Compound, Symmetry, Method, Result, expt.
YRbTe2, P-3m1, SG4, E_form -1.32 eV/atom, -
TiSrO3, P21/m, LC-ωPBE, theoretical E_g (direct) 11.36 eV, "TiSrO3 (perovskite, Pm-3m): smallest direct gap = 3.75 eV (ellipsometry)"
Pb4SSe2Te, R3m, PET-OMat-S (machine-learned potential), lowest ω_opt(Γ) (< 0 if imaginary) 17.39 cm^-1, -
MoZrTa2P4, P3m1, PBEsol, elastic tensor component C33 403.9 GPa; elastic tensor component C44 185.1 GPa; ν_VRH 0.244; aggregate compressional wave velocity V_P 6.347 km/s; S-wave velocity of the polycrystalline material 3.694 km/s; Debye temperature from elastic wave velocities 487.0 K, -